Computed values

Formula	Symmetry	experiment	Theory	Debye temperature derived from elastic moduli [K]
AlCrMn	#107	-	hybrid DFT (HSE06)	698.4
ordered Cs₀.₅K₁.₅S	#115	-	DFT (PBEsol)	175.6
LaAlSeS	Pm	-	DFT (LDA)	337.2
Hf₂MoRu	#123	-	DFT (PBEsol)	322.3
ScWO4	Cmmm	-	DFT (r2SCAN)	538.9
In₇Ni₄Sn	#215	-	hybrid DFT (HSE06)	262.4
Li4BaP2	R-3m	-	DFT (PBEsol)	418.5
ordered Ba₀.₈Ca₀.₂Se	#166	-	DFT (PBEsol)	225.8
MgCd3STe3	R3m	-	DFT (PBEsol)	172.9
AuPdSc₂	#123	-	hybrid DFT (HSE06)	278.3
Ge₂SnTe₆	#15	-	DFT (PBEsol)	130.3
CsKCa2As2	P4mm	-	DFT (PBEsol)	171.4
CaSc2ZrO6	R-3	-	DFT (r2SCAN)	613.5
SrSi2	P-3m1	SrSi2 (P4332): Debye temperature = 380 K (polycrystal, from elastic constants, quoted from Hashimoto et al.)	DFT (PBEsol)	379.5
ordered W₀.₅Mo₀.₅Pt	#139	-	PET-OMAD-S (machine-learned potential)	387.8
AlGaInP₃	#9	-	MACE-MPA-0 (machine-learned potential)	383.8
Mg₄RbSb₃	#123	-	DFT (PBEsol)	189.7
AlCuIr₂	#99	-	DFT (PBEsol)	365.6
As₂Ga₄InSb₃	#44	-	MACE-MPA-0+D3(BJ) (machine-learned potential)	234.1
AtSSb	#11	-	DFT (PBEsol)	95.02
ordered Be₂Zr₀.₅Ti₀.₅	#71	-	DFT (PBEsol)	720.1
AsAuKRb	#38	-	MACE-MPA-0 (machine-learned potential)	128.3
ClK₂O₆Sc	#225	-	DFT (PBEsol)	721.4
RbScTe₂	#194	-	DFT (PBEsol)	203.1